Calculated properties

| crystal | space group | system | functional | result | experimental value |
|---|---|---|---|---|---|
| Zn2AlSbSe2 | C222 | - | G0W0@r²SCAN (with r²SCAN's spin-orbit coupling added) | computed least direct gap by G0W0 with spin-orbit coupling 1.72 eV; computed excess of the least direct gap over the band gap by G0W0 with spin-orbit coupling 0.00 eV | - |
| TcCu49Ge6 | Pmm2 | - | DFT (r2SCAN) | net moment 0.00 μB/atom | - |
| GaSi4Te | R3m | - | r²SCAN+D4 | shear modulus 32 GPa; Young's modulus 79 GPa | - |
| HfO2 (hafnia) | Pbca | - | hybrid DFT (HSE06) | computed band gap 6.04 eV | HfO2 (phase not stated): band gap = 5.8 eV (approximate value) |
| Ba5Au6 | Cmmm | (010) slab | DFT (r2SCAN) | surface energy 0.35 J/m2 | - |
| rocksalt indium monotelluride | - | - | DFT (r2SCAN) | volume 30.2 Å³/atom | volume = 29.22 Å³/atom (diffraction) |
| Gd2Th2UO10 | Immm | - | DFT (r2SCAN) | energy of formation -3.87 eV/atom | - |
| SrLa2Co2ThO8 | P4/nbm | - | hybrid DFT (HSE06) | largest atomic moment 2.47 μB; magnetisation 0.00 T; lead of parallel spins over the best other order -67 meV per magnetic atom | - |
| La2SiO5 (lanthanum oxyorthosilicate) | C2/c | - | DFT (r2SCAN) | density 5.19 g/cm³; energy above competing phases 22 meV/atom; cohesive energy 6.91 eV/atom | - |
| RbHf2Zr2N5 | P63/mmc | - | DFT (r2SCAN) | bulk modulus 173 GPa | - |
| Ni3Ta7O20 | P-1 | - | DFT (r2SCAN) | shear modulus 85 GPa; Young's modulus 220 GPa | - |
| Sc3CO2 | Cmcm | - | DFT (r2SCAN) | net moment 0.00 μB/atom | - |
| NaBa5As2O | I4/mcm | face: (0 0 1) | a learned potential, on slabs that it relaxed and DFT didn't | mean surface energy of the equilibrium shape, from slabs that a learned potential relaxed and DFT didn't 0.47 J/m²; share of the equilibrium shape on its main form of face, from slabs that a learned potential relaxed and DFT didn't 34 %; flatness of the equilibrium shape, from slabs that a learned potential relaxed and DFT didn't 1.13; elongation of the equilibrium shape, from slabs that a learned potential relaxed and DFT didn't 1; sphericity of the equilibrium shape, from slabs that a learned potential relaxed and DFT didn't 0.97; share of the equilibrium shape on {001}, from slabs that a learned potential relaxed and DFT didn't 7 % | - |
| Zr5Cd4PbB8 | R3m | - | DFT (r2SCAN) | density 7.68 g/cm³; energy above competing phases 34 meV/atom; cohesive energy 5.45 eV/atom; states at Fermi level 0.19 per eV per atom | - |
| Cu2GaAlTe4 | Pmn21 | - | r²SCAN+rVV10 | shear modulus 27 GPa; Young's modulus 70 GPa | - |
| CuHgBeInTe4 | I-4 | - | hybrid DFT (HSE06) | net moment 0.00 μB/atom | - |
| Cs2SrTaO4F | P4/nmm | - | DFT (r2SCAN) | energy of formation -2.85 eV/atom | - |
| ordered K1.5Na1.5Be2ZnP3 | C2/m | (001) slab | DFT (r2SCAN) | work function 1.33 eV | - |
| La9C56 | C2/m | - | r²SCAN+rVV10 | density 4.32 g/cm³; energy above competing phases 4 meV/atom; cohesive energy 7.39 eV/atom; states at Fermi level 0.21 per eV per atom | - |
| La3O4(NO3) | Cmmm | - | DFT (r2SCAN) | density 4.93 g/cm³; energy above competing phases 11 meV/atom; cohesive energy 5.98 eV/atom | - |
| TlCuMg17Cd5S24 | P1 | - | r²SCANh | computed band gap with spin-orbit coupling 1.64 eV; energy above competing phases 36 meV/atom | - |
| CsKNaBP2 | P4/nmm | - | hybrid DFT (HSE06) | computed least direct gap 2.70 eV | - |
| Hf2TaO2N3 | Cmcm | - | DFT (r2SCAN) | energy of formation -2.41 eV/atom | - |
| BiSc3Ti5O16 | C2/m | - | DFT (r2SCAN) | volume 12.5 Å³/atom | - |